Calculations on HfTaCrN₃ (#44) with DFT (PBE) yield a net magnetic moment μ of 0.34 μB per atom.

Calculations on In₂CO (#187) with MACE-MPA-0 (machine-learned potential) yield a G_VRH of 31.08 GPa, a Hill-averaged Young's modulus of 84.20 GPa, a C11 of 130.2 GPa, a C12 of 94.54 GPa, a C13 of 68.14 GPa and a C33 of 146.2 GPa.

Calculations on ScAuGe (#186) (+1% biaxial strain in the (11-20) plane) with SCAN (remark: doubtful: the average over energy may be far from the value at the Fermi level itself, and can even change the other way) yield a DOS near E_F (about ±0.2 eV) of 0.350 states/eV per atom.

With optB88-vdW, we obtain for AlB7N6P2 (Pm) a DOS near E_F (about ±0.4 eV) of 0.113 states/eV per atom.

With PBEsol+D3(BJ), we obtain for AlB₃N₂P₂ (#25) (remark: doubtful: it includes the strain energy of another functional's geometry) a formation energy per atom of -0.21 eV atom⁻¹.

With DFT (PBEsol), we obtain for SiO2 (C2) (remark: doubtful) an orientationally averaged effective hole mass (harmonic average) of 3.687 m_e.

With DFT-LDA, we obtain for RbPbIClBr (#47) a wavenumber of the lowest-lying optical phonon at the Brillouin zone centre (negative if imaginary) of -58.25 cm^-1.

With HSE06 hybrid DFT, we obtain for Rb₂ScAgBr₆ (#225) (+3% biaxial strain in the (111) plane) a computed VBM–CBM gap of 4.07 eV.

With PET-OMat-S+D3(BJ) (machine-learned potential), we obtain for Se (#152) a wavenumber of the lowest-lying optical phonon at the Brillouin zone centre (negative if imaginary) of 114.7 cm^-1.

Calculations on ordered BaZr₀.₅Ti₀.₅O₃ (#123) (+1% biaxial strain in the (001) plane) with DFT (PBE) yield a computed VBM–CBM gap of 2.19 eV. When unstrained BaZr0.5Ti0.5O3 (alloy, Pm-3m) is measured, the band gap is 3.3 eV (diffuse reflectance).

Calculations on ordered AlP₀.₂₅As₀.₅Sb₀.₂₅ (#6) with r2SCAN meta-GGA (remark: doubtful) yield an effective mass of electrons of 0.29 m_e.

Calculations on ordered AlP₀.₅Sb₀.₅ (#156) (-1% uniaxial strain along [11-20]) with DFT (PBEsol) yield an a of 4.095 angstrom, a c of 6.783 angstrom, a D_calc of 3.508 g/cm^3, a nearest-neighbor distance averaged over all atoms of 2.448 angstrom, a minimum distance from Sb to its nearest neighbors of 2.586 angstrom and a maximum distance from Sb to its first-shell neighbors of 2.662 angstrom.

With r2SCAN meta-GGA, we obtain for ZnScAlO₄ (#74) a B_0 of 181 GPa.

Calculations on In₂ZrN₂S₂ (#187) (at 4 GPa) with HSE06 hybrid DFT yield a computed VBM–CBM gap of 0.19 eV.

Calculations on Tl₃AsS₃ (#160) (+2% biaxial strain in the (11-20) plane) with rSCAN yield an effective mass of electrons of 0.36 m_e.

Calculations on TaReB4 (P-6m2) with DFT-LDA yield a DOS near E_F (about ±0.4 eV) of 0.283 states/eV per atom.

With PBEsol+U+SOC, we obtain for BeZnSeTe (#156) an effective mass of electrons of 0.19 m_e.

With DFT (PBE), we obtain for Au₃CuSn₄ (#12) (-2% biaxial strain in the (001) plane) an average volume per atom of 22.3 Å³/atom.

Calculations on TaWSe₈ (#89) with DFT-LDA yield a DOS near E_F (about ±0.2 eV) of 0.295 states/eV per atom.

Calculations on rocksalt LiBr with WC yield a computed E_g^dir of 4.979 eV. Experiment gives LiBr (Fm-3m) a band gap of 7.6 eV (rock salt, mostly low-temperature values).

With r2SCAN meta-GGA, we obtain for a free-standing 2D crystal of GeBi₂Se₂Te₂ a VBM depth below vacuum of 5.10 eV.

With PET-OMat-S (machine-learned potential), we obtain for ScTaGe₂Te₂ (#99) (remark: without LO-TO splitting) a top zone-centre optical mode of 244 cm^-1.

Calculations on γ-Nb₄N₃ (#139) with PW91 yield a computed VBM–CBM gap of 0.00 eV. Experiment gives NbN0.75 (alloy) a band gap of 0 eV (metallic, no gap).

With GW (G0W0 from PBE), we obtain for YTaO₄ (#65) a computed E_g^dir of 4.277 eV. Experiment gives YTaO4 (C2/c) a band gap of 5.0 eV (transmittance).